Computed values

Ge2 Si2 Ta1 Zr1 [C2]; GGA-PBEsol; V/N 15.9 Å^3/atom
Bi1 F6 K1 [P4_2/mcm]; GGA-PBEsol; V/N 17.8 Å^3/atom [lab value: Bi1 F6 K1 (P-4c2): volume = 17.33 Å³/atom (diffraction)]
ordered Hf0.5Zr0.5N [P3m1], at p = 12 GPa; r²SCAN; V/N 11.4 Å^3/atom
Mn1 Ta2 V1 [P2/m]; MACE-MPA-0 (machine-learned potential); V/N 15.3 Å^3/atom
O3 Pb1 Sn1 [I4/m]; GGA-PBEsol; V/N 17.0 Å^3/atom [lab value: O3 Pb1 Sn1 (Fd-3m): volume = 15.39 Å³/atom (diffraction)]
ordered Mg0.5Cd0.5Te [P3m1]; GGA-PBE; V/N 35.4 Å^3/atom
Al1 Rh1 [P-6m2]; GGA-PBEsol; V/N 13.8 Å^3/atom
Mn3 Pt1 [P6_3/mmc], +4.5% uniaxial deformation along [1-100]; LDA; V/N 11.5 Å^3/atom [lab value: unstrained Mn3 Pt1 (Pm-3m): volume = 14.08 Å³/atom (diffraction)]
Br1 Fe2 K1 P1 [I4mm], at p = 2 GPa; LAK; V/N 20.8 Å^3/atom
HgInO2 [P63/mmc]; MACE-MPA-0 (machine-learned potential); V/N 16.6 Å^3/atom
O6 Pb1 Sr1 Ti2 [P4mm]; MACE-MPA-0 (machine-learned potential); V/N 12.7 Å^3/atom
C3 Hf2 Mo1 [P6_3mc]; PET-OMat-S (machine-learned potential); V/N 14.7 Å^3/atom
ordered Sb2Se0.5Te2.5 [P1]; SevenNet-0+D3(BJ) (machine-learned potential); V/N 30.5 Å^3/atom
Al1 Ta1 [P-6m2]; LDA; V/N 16.4 Å^3/atom
TiPdGe [P-62m]; SevenNet-0 (machine-learned potential); V/N 16.0 Å^3/atom [lab value: volume = 15.52 Å³/atom (293 K, diffraction)]
ordered CdSe0.25Te0.75 [P3m1], (0001) biaxial strain, ε = +2%; bond-order (force field); V/N 33.1 Å^3/atom
CoCr2O4 [F-43m], -0.75% biaxial strain in the (111) plane; GGA-PBE; V/N 10.4 Å^3/atom [lab value: unstrained CoCr2O4 (Fd-3m): volume = 10.34 Å³/atom (diffraction)]
Mo1 S3 Se1 W1 [Cm], (100) biaxial strain, ε = -3%; PBE+D3(BJ); V/N 17.1 Å^3/atom
Bi4 Ca1 Re2 Sr1 [P4mm]; GGA-PBE; V/N 27.2 Å^3/atom
cubic CdS [F-43m], (001) biaxial strain, ε = -3%; GGA-PBE; V/N 25.6 Å^3/atom [lab value: unstrained CdS (F-43m): volume = 24.81 Å³/atom (diffraction)]
ordered AlP0.25As0.75 [Amm2], (001) biaxial strain, ε = -1.6%; MACE-MPA-0 (machine-learned potential); V/N 22.4 Å^3/atom
Mo1 N2 Nb1 [R-3m]; PET-OMAD-S (machine-learned potential) (remark: doubtful: it relaxed to a cell whose proportions differ from the given one's by over 8%); V/N 10.2 Å^3/atom
N3 Ta1 W2 [P-6m2]; rSCAN; V/N 10.4 Å^3/atom
Ge1 Se1 Sn1 Te1 [Pmn2_1]; rev-vdW-DF2; V/N 27.9 Å^3/atom